Relaxed structures from a DFT study of Si on O's site in GeO2 (P42/mnm)

They can include metastable forms and reference structures, such as a clean host or a free molecule. Learned potentials proposed many of the starting structures, and made any amorphous part.

A periodic cell (Ge78O155Si, charge +5, atomic moments summing to 0.7 μB), relaxed in r2SCAN:
234
Lattice="0 13.235 2.8701 -13.235 0 2.8701 8.8233 4.4117 11.4803" pbc="T T T"
O -0.677 1.036 1.288
O -5.266 0.858 1.437
Ge -2.426 2.24 1.478
O -0.878 5.303 1.455
O -1.408 3.069 2.821
O -7.476 1.332 2.867
O -3.053 1.281 2.878
O -5.778 3.07 2.862
Ge -4.463 4.443 2.878
Ge -0.059 4.409 2.877
O -3.079 5.755 2.855
O -1.373 7.478 2.859
Ge -0.017 8.809 2.861
O -1.432 11.849 2.879
Ge 0.001 12.879 2.857
O -12.546 3.358 4.112
O 0.821 3.476 4.236
O -9.642 0.807 4.298
Ge -10.802 2.203 4.327
Ge -6.611 2.196 4.301
Ge -2.236 2.222 4.307
O -7.985 3.538 4.303
O -3.576 3.546 4.281
O -9.67 5.269 4.299
O -5.28 5.279 4.313
O -0.869 5.256 4.295
Ge -6.607 6.63 4.298
Ge -2.231 6.621 4.298
Ge 2.193 6.591 4.304
Ge -10.978 6.655 4.323
O -7.964 7.944 4.297
O 0.846 7.946 4.283
O -3.568 7.961 4.292
O -9.665 9.646 4.315
O -5.27 9.673 4.306
O -0.872 9.686 4.294
Ge -2.304 10.938 4.301
Ge -6.618 10.987 4.305
O -3.581 12.347 4.296
Ge 2.287 2.292 4.382
O 0.888 12.396 4.354
O -5.765 3.063 5.733
O -1.352 3.055 5.719
Ge -4.414 4.405 5.738
Ge -0.02 4.404 5.738
Ge -8.76 4.467 5.745
O -11.88 5.682 5.689
O -3.068 5.747 5.728
O 1.341 5.723 5.72
O -7.451 5.771 5.738
O -5.76 7.472 5.74
O -1.358 7.47 5.724
O 3.051 7.459 5.734
Ge -8.785 8.789 5.743
Ge -4.426 8.79 5.742
Ge -0.011 8.806 5.726
O -7.473 10.143 5.745
O -11.916 10.204 5.74
O 1.339 10.172 5.721
O -10.182 11.886 5.737
O -5.779 11.859 5.74
O -1.428 11.887 5.687
Ge -0.119 13.104 5.741
Ge -8.753 13.165 5.728
Ge -4.458 13.184 5.743
O -10.185 3.117 5.766
O 3.074 3.107 5.78
O -10.169 7.463 5.76
O -3.088 10.139 5.757
O 0.89 12.438 7.115
O -0.791 14.155 7.086
Ge -6.613 2.203 7.169
O -3.555 3.539 7.162
O 0.843 3.547 7.16
O -7.968 3.553 7.175
O 5.271 3.554 7.18
O -9.673 5.271 7.174
O -5.263 5.266 7.176
O -0.869 5.267 7.164
O 3.562 5.28 7.179
Ge -6.592 6.612 7.181
Ge -2.21 6.611 7.162
Ge 2.195 6.609 7.169
O -7.951 7.935 7.183
O -3.559 7.947 7.178
O 0.845 7.958 7.16
O -9.66 9.639 7.167
O -5.268 9.661 7.18
O -0.865 9.694 7.15
O 3.546 9.67 7.15
Ge -10.959 10.954 7.176
Ge -6.606 10.985 7.186
Ge -2.24 10.999 7.189
Ge 2.219 11.014 7.153
O -7.948 12.338 7.177
O -3.57 12.348 7.171
O -5.269 14.082 7.171
O -5.757 3.072 8.61
O -1.35 3.059 8.599
O 3.044 3.058 8.613
Ge -8.795 4.439 8.619
Ge -4.401 4.403 8.597
Ge -0.015 4.414 8.599
Ge 4.375 4.38 8.607
O -3.063 5.748 8.606
O 5.777 5.7 8.604
O -7.449 5.752 8.616
O 1.339 5.751 8.601
O -5.751 7.468 8.624
O -1.362 7.483 8.6
O 3.049 7.479 8.605
Ge -8.812 8.782 8.613
Ge -4.414 8.804 8.608
Ge -0.007 8.827 8.592
Ge 4.371 8.839 8.589
O -3.068 10.145 8.623
O -7.484 10.151 8.62
O 1.326 10.196 8.578
O -10.156 11.874 8.591
O -5.769 11.874 8.614
O -1.353 11.904 8.572
O 3.047 11.909 8.578
Ge -8.779 13.197 8.61
Ge -4.418 13.218 8.61
Ge 0.001 13.252 8.588
Ge 4.388 13.259 8.597
O -7.481 14.576 8.605
O -3.044 14.553 8.59
O 1.352 14.604 8.581
O -3.538 3.542 10.033
O 0.853 3.539 10.022
O 3.56 5.278 10.043
Ge -6.609 6.612 10.043
Ge -2.204 6.611 10.019
Ge 2.188 6.618 10.035
Ge 6.413 6.635 10.01
O 0.846 7.971 10.032
O -5.285 9.67 10.042
O -0.86 9.694 10.029
O 3.525 9.711 10.018
Ge -6.628 11.025 10.044
Ge -2.214 11.017 10.036
Ge 2.184 11.057 10.015
O -3.563 12.349 10.048
O 0.85 12.396 10.014
O 5.233 12.403 10.037
O -9.732 14.103 9.988
O -5.264 14.093 10.039
O -0.855 14.104 10.015
O 3.528 14.114 10.024
Ge -2.214 15.433 10.039
O -5.238 5.285 10.069
O -0.861 5.269 10.053
O -7.967 7.942 10.065
O -3.581 7.932 10.074
O 5.21 7.993 10.054
O -7.979 12.382 10.057
Ge 2.181 15.448 10.06
Ge -4.355 4.401 11.438
Ge -4.462 8.819 11.449
O -1.35 11.891 11.445
O 5.749 14.585 11.447
Ge 0.029 4.375 11.454
Ge 4.353 4.366 11.478
O 1.348 5.745 11.474
O 5.738 5.738 11.489
O -3.037 5.764 11.512
O -5.788 7.455 11.531
O -1.365 7.523 11.459
O 3.042 7.486 11.472
O 7.395 7.501 11.492
Ge 0.025 8.859 11.461
Ge 4.327 8.881 11.469
O -3.055 10.103 11.521
O -7.492 10.168 11.479
O 1.347 10.189 11.459
O 5.751 10.166 11.469
O -5.78 11.895 11.479
O 3.045 11.905 11.456
Ge -4.417 13.234 11.476
Ge -0.004 13.247 11.458
Ge 4.365 13.258 11.463
O -7.491 14.593 11.467
O -3.061 14.567 11.473
O 1.334 14.577 11.472
O -0.806 5.227 12.917
Ge -2.01 6.582 12.857
Ge 2.197 6.614 12.907
O 0.842 7.958 12.902
O 5.195 8 12.9
O -5.294 9.709 12.874
O -0.847 9.693 12.91
O 3.525 9.716 12.914
Ge -6.689 11.088 12.899
Ge -2.156 11.071 12.884
Ge 2.189 11.059 12.894
Ge 6.544 11.084 12.912
O -3.561 12.356 12.91
O 0.843 12.373 12.892
O 5.234 12.396 12.89
O -5.27 14.105 12.919
O -0.858 14.082 12.903
O 3.535 14.101 12.905
O 7.958 14.099 12.905
Ge -2.191 15.421 12.901
Ge 2.185 15.427 12.912
Ge 6.565 15.402 12.88
Ge -6.615 15.459 12.903
O 5.254 16.777 12.92
O -5.121 5.452 13.145
O -3.716 7.782 13.128
O -2.997 5.707 14.321
O -1.323 7.482 14.334
Ge 0.051 8.864 14.34
Ge -4.417 9.191 14.337
O -2.975 10.194 14.347
O 1.363 10.182 14.342
O -5.756 11.863 14.343
O -1.334 11.901 14.345
O 3.05 11.895 14.337
Ge -4.408 13.239 14.343
Ge 0.014 13.229 14.336
Ge 4.373 13.222 14.342
O 5.728 14.549 14.321
O -3.049 14.565 14.345
O 1.341 14.562 14.345
O -1.343 16.287 14.348
O 3.036 16.28 14.348
Si -4.405 6.623 14.352
O -5.767 16.361 14.39
O -3.543 16.748 15.743
O -3.555 12.364 15.783
Ge -2.148 15.375 15.77
O 0.868 16.746 15.767

A periodic cell (Ge32O63Si, charge +6), relaxed in HSE06 with forces of up to 0.16 eV/Å left:
96
Lattice="0 8.8233 -5.7402 8.8233 0 -5.7402 -8.8233 0 -5.7402" pbc="T T T"
O 0.857 7.946 -15.688
O -1.447 7.471 -14.354
O 1.369 5.691 -14.281
O 3.062 7.475 -14.344
Ge -0.144 8.637 -14.295
Ge 4.414 8.793 -14.298
O -0.864 5.32 -12.943
Ge -2.27 6.64 -12.864
Ge 2.281 6.63 -12.915
O -3.573 7.93 -12.884
O 0.9 8.003 -12.935
O 5.247 7.969 -12.869
O 0.696 3.386 -12.626
Ge -0.002 4.787 -11.498
O 1.432 5.777 -11.464
O -1.314 7.476 -11.468
O 3.058 7.479 -11.451
Ge -4.392 8.773 -11.451
Si 0.047 2.195 -11.402
O -1.374 3.09 -11.391
Ge -4.387 4.473 -11.426
O -3.01 5.753 -11.428
O 7.408 7.433 -11.44
O -5.791 7.466 -11.446
Ge 4.375 8.8 -11.438
O -0.637 0.999 -10.133
Ge 2.527 2.328 -10.122
O 0.81 3.227 -10.114
Ge -2.384 2.238 -9.953
O 5.227 3.502 -9.998
O -3.576 3.584 -10
O 3.568 5.229 -10.023
O -5.222 5.295 -9.999
O -0.79 5.283 -9.996
Ge -6.575 6.54 -10.006
Ge 6.542 6.548 -10.019
Ge 2.255 6.624 -9.995
Ge -2.197 6.702 -10.004
O 5.246 7.928 -10.027
O -3.568 7.973 -10.011
O 0.888 7.953 -10.031
O -3.016 1.28 -8.567
O 2.963 3.003 -8.554
O -5.775 3.113 -8.58
O -1.367 3.056 -8.607
Ge 8.763 4.399 -8.621
Ge -4.381 4.459 -8.563
Ge 4.454 4.454 -8.589
O 1.386 5.665 -8.611
O 5.763 5.739 -8.562
O -3.007 5.78 -8.607
O 3.056 7.446 -8.559
Ge 0.078 8.808 -8.619
Ge 4.416 8.768 -8.598
O 7.445 3.036 -8.535
Ge -0.017 4.38 -8.55
O -1.343 7.553 -8.544
O -0.746 0.897 -7.219
O 3.506 0.879 -7.163
Ge -6.418 2.151 -7.219
Ge 6.459 2.21 -7.17
O 0.851 3.462 -7.167
O -3.531 3.554 -7.169
Ge -2.218 6.599 -7.177
O 0.853 7.909 -7.172
O -5.205 0.827 -7.149
Ge -2.198 2.211 -7.135
O 5.218 3.546 -7.133
O 3.568 5.236 -7.144
O -5.208 5.302 -7.147
O -0.832 5.254 -7.145
Ge 2.233 6.542 -7.144
Ge 2.327 2.322 -6.981
O -5.678 3.11 -5.815
Ge 0.057 0.022 -5.723
O -7.338 1.322 -5.71
O -3.03 1.309 -5.714
O 5.754 1.349 -5.693
O 1.401 1.37 -5.701
O -1.352 3.047 -5.705
Ge -4.33 4.445 -5.731
Ge -0.019 4.385 -5.703
O -3.039 5.738 -5.731
O 1.339 5.74 -5.7
Ge 0 8.455 -5.707
O 3.091 3.128 -5.616
O -5.286 0.855 -4.256
O -0.794 0.866 -4.264
O 3.573 0.864 -4.253
Ge -2.186 2.172 -4.282
O -0.879 5.267 -4.279
Ge 2.205 2.208 -4.235
O 0.823 3.528 -4.247
O -3.038 1.293 -2.834
O 1.381 1.351 -2.795
O -0.666 1.04 -1.141

A periodic cell (Ge32O63Si, charge +5, net moment 1 μB), relaxed in HSE06 with forces of up to 0.15 eV/Å left:
96
Lattice="0 8.8233 -5.7402 8.8233 0 -5.7402 -8.8233 0 -5.7402" pbc="T T T"
O 0.857 7.944 -15.699
O -1.419 7.485 -14.356
O 1.37 5.69 -14.283
Ge -0.106 8.674 -14.303
O -0.839 5.311 -12.915
Ge -2.246 6.639 -12.864
Ge 2.278 6.63 -12.913
O -3.563 7.929 -12.887
O 0.904 8.001 -12.934
O 5.253 7.958 -12.869
O 0.704 3.369 -12.667
Ge 0.027 4.766 -11.456
O 1.435 5.794 -11.461
O -1.31 7.487 -11.471
O 3.06 7.488 -11.455
Ge -4.372 8.769 -11.451
Si 0.022 2.208 -11.437
O -1.41 3.082 -11.429
Ge -4.395 4.466 -11.429
O -3.007 5.753 -11.429
O 7.416 7.438 -11.437
O -5.791 7.468 -11.443
Ge 4.378 8.802 -11.443
O -0.658 1.023 -10.153
O 0.707 3.36 -10.202
Ge -2.387 2.23 -9.962
Ge 2.438 2.197 -9.981
O 5.262 3.521 -9.999
O -3.587 3.573 -9.999
O -5.228 5.284 -9.996
O -0.818 5.325 -9.989
O 3.588 5.265 -10.022
Ge -6.575 6.54 -10.007
Ge 6.55 6.549 -10.017
Ge 2.262 6.631 -9.995
Ge -2.191 6.689 -10.002
O -3.545 7.947 -10.013
O 5.248 7.929 -10.025
O 0.887 7.955 -10.029
O -3.017 1.279 -8.569
O -5.773 3.105 -8.568
O -1.386 3.066 -8.609
Ge -4.388 4.449 -8.552
Ge -0.038 4.396 -8.559
Ge 8.771 4.392 -8.608
Ge 4.447 4.452 -8.586
O 1.386 5.672 -8.615
O 5.781 5.74 -8.556
O -3.019 5.767 -8.594
O -5.753 7.46 -8.602
O 3.054 7.457 -8.557
Ge -4.391 8.775 -8.565
Ge 0.075 8.818 -8.617
Ge 4.417 8.771 -8.595
O 7.445 3.043 -8.541
O 3.056 3.102 -8.538
O -1.348 7.552 -8.537
O -0.748 0.902 -7.219
O 3.531 0.872 -7.175
Ge -6.417 2.161 -7.182
Ge 6.447 2.214 -7.178
O -3.557 3.531 -7.152
O 0.841 3.482 -7.185
Ge -2.224 6.592 -7.167
O 0.847 7.9 -7.177
O -5.201 0.827 -7.141
Ge -2.196 2.209 -7.137
O 5.233 3.561 -7.126
O -5.23 5.275 -7.13
O -0.836 5.262 -7.143
O 3.587 5.271 -7.133
Ge 2.237 6.545 -7.144
Ge 2.31 2.303 -7.042
Ge 0.059 0.024 -5.724
O -7.399 1.288 -5.736
O -3.009 1.304 -5.717
O 5.742 1.341 -5.699
O 1.4 1.366 -5.712
O -5.722 3.047 -5.71
O -1.343 3.051 -5.713
Ge -4.364 4.409 -5.707
Ge -0.013 4.386 -5.705
O -3.045 5.729 -5.726
O 1.342 5.739 -5.702
Ge 0.009 8.472 -5.715
O 3.076 3.115 -5.645
O -5.209 0.82 -4.266
O -0.791 0.872 -4.266
O 3.576 0.865 -4.255
Ge -2.183 2.184 -4.285
O -0.867 5.265 -4.274
Ge 2.208 2.206 -4.244
O 0.828 3.527 -4.248
O -3.029 1.29 -2.84
O 1.396 1.342 -2.795
O -0.693 1.036 -1.172

A periodic cell (Ge32O63Si, charge +4), relaxed in HSE06 with forces of up to 0.23 eV/Å left:
96
Lattice="0 8.8233 -5.7402 8.8233 0 -5.7402 -8.8233 0 -5.7402" pbc="T T T"
O 0.945 7.941 -15.761
Ge 0.004 4.447 -14.364
O -1.361 7.509 -14.396
O 3.117 7.49 -14.313
O 0.854 3.574 -12.908
O -0.845 5.292 -12.92
Ge -2.196 6.663 -12.909
Ge 2.218 6.652 -12.909
O -3.566 7.989 -12.925
O 0.857 7.984 -12.934
O 5.263 7.999 -12.906
Si -0.007 1.596 -11.48
O -1.153 2.935 -11.481
O 3.017 3.032 -11.481
Ge -4.37 4.408 -11.481
Ge 4.407 4.419 -11.481
Ge 0.065 4.571 -11.481
O 5.733 5.749 -11.481
O -3.042 5.782 -11.481
O 1.38 5.811 -11.481
O -5.723 7.442 -11.481
O -1.34 7.501 -11.481
O 3.064 7.496 -11.481
O 7.342 7.493 -11.481
O -0.78 0.971 -10.104
O 5.251 3.543 -10.054
O -3.523 3.58 -10.053
O 0.853 3.575 -10.053
O -5.231 5.238 -10.051
Ge -2.196 6.663 -10.053
Ge 2.218 6.652 -10.053
O 5.263 7.999 -10.055
Ge -2.296 2.224 -9.987
Ge 2.261 2.261 -9.995
O -0.845 5.293 -10.042
O 3.557 5.264 -10.049
Ge -6.418 6.596 -9.963
Ge 6.491 6.603 -10.011
O -3.566 7.989 -10.037
O 0.857 7.984 -10.028
Ge -4.414 0.026 -8.612
Ge 0.003 0.023 -8.615
Ge 4.41 0.026 -8.609
O -3.069 1.343 -8.595
O 1.357 1.361 -8.626
O -5.749 3.079 -8.639
O -1.376 3.091 -8.598
O 3.074 3.078 -8.583
O 7.448 3.091 -8.623
Ge -4.397 4.404 -8.586
Ge 0.004 4.447 -8.598
Ge 4.426 4.404 -8.636
O -7.417 5.765 -8.612
O -3.064 5.759 -8.637
O 1.408 5.764 -8.61
O 5.759 5.759 -8.584
O -1.361 7.509 -8.566
O 3.117 7.49 -8.649
Ge 2.405 6.595 -7.259
O -5.316 0.848 -7.152
O -0.848 0.873 -7.19
O 3.566 0.882 -7.178
Ge -2.212 2.192 -7.174
Ge 2.214 2.21 -7.158
Ge 6.527 2.224 -7.234
Ge -6.561 2.262 -7.228
O -3.572 3.543 -7.167
O 0.849 3.574 -7.171
O 5.3 3.58 -7.168
O 3.593 5.238 -7.171
O -5.267 5.263 -7.173
Ge -2.332 6.603 -7.211
O 0.944 7.939 -7.202
O -0.82 5.342 -7.136
Ge -4.392 0.019 -5.741
Ge 0.011 0.015 -5.741
Ge 4.391 0.024 -5.741
O -3.062 1.349 -5.741
O 1.35 1.367 -5.741
O 5.777 1.397 -5.741
O -1.39 3.048 -5.741
O 3.07 3.083 -5.741
Ge -0.075 4.276 -5.741
O 1.302 5.862 -5.741
Ge 0.218 7.309 -5.741
O -5.317 0.848 -4.33
O -0.848 0.873 -4.291
O 3.566 0.882 -4.303
Ge -2.212 2.192 -4.307
Ge 2.214 2.209 -4.324
O 0.849 3.573 -4.311
O -0.82 5.342 -4.346
Ge 0.003 0.023 -2.866
O -3.068 1.343 -2.886
O 1.357 1.361 -2.855
O -0.779 0.972 -1.376

A periodic cell (Ge32O63Si, charge +6), relaxed in DD-RSH-CAM with forces of up to 0.19 eV/Å left:
96
Lattice="0 8.8233 -5.7402 8.8233 0 -5.7402 -8.8233 0 -5.7402" pbc="T T T"
O 0.845 7.937 -15.697
O -1.449 7.454 -14.356
O 1.366 5.703 -14.281
O 3.057 7.476 -14.345
Ge -0.145 8.616 -14.295
Ge 4.414 8.799 -14.298
O -0.866 5.316 -12.942
Ge -2.272 6.641 -12.861
Ge 2.285 6.63 -12.916
O -3.566 7.941 -12.885
O 0.895 8.002 -12.929
O 5.246 7.978 -12.871
O 0.682 3.398 -12.608
Ge 0.012 4.783 -11.505
O 1.435 5.791 -11.464
O -1.322 7.47 -11.464
O 3.065 7.472 -11.453
Ge -4.387 8.772 -11.45
Si 0.051 2.196 -11.399
O -1.377 3.064 -11.382
Ge -4.392 4.479 -11.426
O -3.023 5.768 -11.428
O 7.402 7.419 -11.446
O -5.784 7.454 -11.446
Ge 4.374 8.802 -11.439
O -0.622 0.989 -10.139
Ge 2.525 2.328 -10.129
O 0.811 3.216 -10.114
Ge -2.388 2.248 -9.955
O 5.235 3.518 -9.996
O -3.574 3.599 -10
O 3.567 5.225 -10.02
O -5.226 5.287 -9.994
O -0.785 5.264 -10.004
Ge -6.576 6.54 -10.008
Ge 6.536 6.548 -10.024
Ge 2.26 6.624 -9.996
Ge -2.201 6.705 -10.006
O 5.249 7.936 -10.026
O -3.566 7.983 -10.009
O 0.895 7.957 -10.036
O -3.022 1.297 -8.569
O -1.363 3.047 -8.603
O 2.959 2.982 -8.552
O -5.771 3.096 -8.579
Ge 8.751 4.41 -8.628
Ge -4.381 4.457 -8.562
Ge 4.463 4.462 -8.59
O 1.381 5.678 -8.613
O 5.762 5.748 -8.563
O -3.007 5.787 -8.608
O 3.056 7.442 -8.559
Ge 0.09 8.796 -8.626
Ge 4.418 8.77 -8.6
O 7.445 3.036 -8.533
Ge -0.022 4.385 -8.546
O -1.338 7.538 -8.546
O -0.754 0.875 -7.218
O 3.509 0.875 -7.16
Ge -6.41 2.139 -7.216
Ge 6.455 2.218 -7.165
O 0.857 3.477 -7.167
O -3.526 3.567 -7.169
O -5.211 5.294 -7.151
Ge -2.223 6.598 -7.178
O 0.849 7.915 -7.167
O -5.201 0.814 -7.148
Ge -2.198 2.211 -7.136
O 5.222 3.559 -7.131
O -0.837 5.247 -7.143
O 3.566 5.23 -7.149
Ge 2.233 6.541 -7.144
Ge 2.334 2.33 -6.971
O -5.666 3.103 -5.818
Ge 0.053 0.022 -5.722
O -7.329 1.345 -5.72
O -3.028 1.319 -5.712
O 1.395 1.379 -5.701
O 5.748 1.36 -5.693
O -1.345 3.035 -5.706
Ge -4.333 4.443 -5.731
Ge -0.016 4.384 -5.705
O -3.051 5.747 -5.732
O 1.346 5.74 -5.703
Ge -0.022 8.461 -5.708
O 3.097 3.128 -5.608
O -5.278 0.853 -4.259
O -0.793 0.857 -4.259
O 3.568 0.851 -4.253
Ge -2.184 2.174 -4.279
O -0.886 5.261 -4.287
Ge 2.202 2.208 -4.235
O 0.821 3.538 -4.242
O -3.04 1.305 -2.832
O 1.384 1.351 -2.797
O -0.658 1.04 -1.126

A periodic cell (Ge32O63Si, charge +5, net moment 1 μB), relaxed in DD-RSH-CAM with forces of up to 0.19 eV/Å left:
96
Lattice="0 8.8233 -5.7402 8.8233 0 -5.7402 -8.8233 0 -5.7402" pbc="T T T"
O 0.846 7.942 -15.706
O -1.422 7.465 -14.356
O 1.368 5.704 -14.282
Ge -0.11 8.651 -14.301
Ge 4.435 8.778 -14.305
O -0.841 5.303 -12.911
Ge -2.248 6.635 -12.86
Ge 2.281 6.63 -12.914
O -3.557 7.938 -12.89
O 0.9 8 -12.928
O 5.253 7.967 -12.869
O 0.692 3.378 -12.661
Ge 0.042 4.763 -11.455
O 1.437 5.808 -11.461
O -1.317 7.481 -11.469
O 3.068 7.48 -11.457
Ge -4.363 8.765 -11.451
Si 0.023 2.212 -11.44
O -1.418 3.056 -11.426
Ge -4.397 4.473 -11.427
O -3.019 5.766 -11.428
O 7.413 7.425 -11.44
O -5.784 7.455 -11.442
Ge 4.377 8.805 -11.442
O -0.649 1.017 -10.161
O 0.691 3.375 -10.219
Ge -2.391 2.235 -9.966
Ge 2.453 2.194 -9.987
O 5.266 3.533 -10
O -3.583 3.587 -9.999
O -5.232 5.276 -9.991
O -0.821 5.316 -9.993
O 3.585 5.256 -10.02
Ge -6.575 6.539 -10.008
Ge 6.544 6.546 -10.02
Ge 2.268 6.631 -9.996
Ge -2.189 6.689 -10.002
O 5.251 7.936 -10.023
O -3.539 7.954 -10.011
O 0.895 7.961 -10.035
O -3.024 1.294 -8.57
O -5.769 3.088 -8.566
O -1.383 3.058 -8.608
Ge -4.388 4.447 -8.551
Ge -0.045 4.402 -8.558
Ge 8.761 4.399 -8.61
Ge 4.448 4.452 -8.585
O 1.38 5.686 -8.617
O 5.776 5.745 -8.556
O -3.02 5.775 -8.593
O -5.756 7.46 -8.603
O 3.057 7.45 -8.557
Ge 0.085 8.807 -8.624
Ge 4.418 8.773 -8.596
O 7.442 3.042 -8.542
O 3.068 3.09 -8.533
O -1.342 7.539 -8.537
O -0.756 0.882 -7.22
O 3.531 0.868 -7.174
Ge -6.417 2.147 -7.18
Ge 6.443 2.22 -7.173
O -3.551 3.544 -7.151
O 0.85 3.495 -7.188
Ge -2.227 6.593 -7.166
O 0.847 7.911 -7.172
O -5.201 0.814 -7.139
Ge -2.195 2.21 -7.139
O 5.237 3.573 -7.122
O -5.232 5.267 -7.133
O -0.841 5.253 -7.139
O 3.582 5.263 -7.134
Ge 2.236 6.545 -7.143
Ge 2.322 2.315 -7.029
Ge 0.057 0.024 -5.724
O -7.394 1.314 -5.742
O -3.006 1.314 -5.717
O 5.733 1.349 -5.699
O 1.395 1.377 -5.713
O -5.715 3.041 -5.713
O -1.335 3.039 -5.714
Ge -4.364 4.409 -5.707
Ge -0.009 4.383 -5.706
O -3.055 5.737 -5.726
O 1.347 5.741 -5.702
Ge -0.011 8.484 -5.716
O 3.085 3.115 -5.636
O -5.196 0.813 -4.271
O -0.791 0.863 -4.263
O 3.57 0.852 -4.254
Ge -2.181 2.185 -4.283
O -0.874 5.258 -4.279
Ge 2.206 2.205 -4.244
O 0.828 3.535 -4.243
O -3.032 1.302 -2.839
O 1.397 1.342 -2.8
O -0.688 1.035 -1.162

A periodic cell (Ge32O63Si, charge +4), relaxed in DD-RSH-CAM with forces of up to 0.11 eV/Å left:
96
Lattice="0 8.8233 -5.7402 8.8233 0 -5.7402 -8.8233 0 -5.7402" pbc="T T T"
O 0.94 7.941 -15.75
Ge 0.002 4.442 -14.364
O -1.36 7.502 -14.393
O 3.12 7.483 -14.314
O 0.858 3.584 -12.912
O -0.839 5.287 -12.916
Ge -2.196 6.661 -12.907
Ge 2.22 6.653 -12.91
O -3.569 7.991 -12.922
O 0.859 7.992 -12.932
O 5.267 7.998 -12.905
Si -0.038 1.601 -11.48
O -1.157 2.932 -11.481
O 3.015 3.024 -11.481
Ge -4.371 4.408 -11.481
Ge 4.414 4.424 -11.481
Ge 0.076 4.574 -11.481
O -3.041 5.784 -11.481
O 1.384 5.818 -11.481
O 5.734 5.755 -11.481
O -5.731 7.436 -11.481
O 7.368 7.449 -11.481
O -1.34 7.496 -11.481
O 3.065 7.489 -11.481
O -0.787 0.974 -10.102
O 5.25 3.547 -10.054
O -3.528 3.584 -10.052
O -5.23 5.238 -10.053
O 3.56 5.26 -10.05
Ge -2.196 6.661 -10.055
Ge 2.22 6.653 -10.051
O 5.267 7.998 -10.056
Ge -2.305 2.226 -9.984
Ge 2.269 2.269 -9.985
O 0.857 3.584 -10.05
O -0.84 5.288 -10.045
Ge -6.418 6.589 -9.96
Ge 6.498 6.6 -10.008
O -3.569 7.991 -10.039
O 0.859 7.991 -10.03
Ge -4.412 0.022 -8.612
Ge 0.005 0.028 -8.611
Ge 4.412 0.022 -8.609
O -3.073 1.348 -8.595
O 1.36 1.372 -8.624
O -5.744 3.078 -8.643
O -1.381 3.078 -8.601
O 3.079 3.078 -8.579
O 7.442 3.078 -8.62
Ge -4.395 4.409 -8.586
Ge 0.002 4.442 -8.598
Ge 4.428 4.408 -8.636
O -7.415 5.772 -8.613
O -3.066 5.767 -8.637
O 1.41 5.771 -8.609
O 5.758 5.767 -8.584
O -1.361 7.503 -8.569
O 3.12 7.483 -8.648
Ge 2.405 6.589 -7.262
O -5.312 0.848 -7.155
O -0.847 0.867 -7.19
O 3.57 0.874 -7.177
Ge -2.214 2.191 -7.174
Ge 2.215 2.211 -7.158
Ge 6.519 2.226 -7.237
Ge -6.553 2.27 -7.238
O -3.573 3.548 -7.168
O 0.848 3.58 -7.164
O 5.296 3.584 -7.169
O 3.594 5.237 -7.169
O -5.264 5.26 -7.172
Ge -2.325 6.6 -7.213
O 0.939 7.939 -7.213
O -0.834 5.312 -7.147
Ge -4.394 0.022 -5.741
Ge 0.012 0.015 -5.741
Ge 4.394 0.017 -5.741
O -3.063 1.352 -5.741
O 1.354 1.373 -5.741
O 5.774 1.405 -5.74
O -1.39 3.037 -5.741
O 3.069 3.077 -5.741
Ge -0.089 4.279 -5.741
O 1.282 5.894 -5.741
Ge 0.237 7.353 -5.741
O -5.313 0.848 -4.327
O -0.847 0.867 -4.291
O 3.57 0.874 -4.305
Ge -2.214 2.191 -4.308
Ge 2.215 2.21 -4.324
O 0.847 3.579 -4.317
O -0.835 5.312 -4.335
Ge 0.005 0.027 -2.871
O -3.073 1.347 -2.886
O 1.36 1.372 -2.857
O -0.787 0.974 -1.379
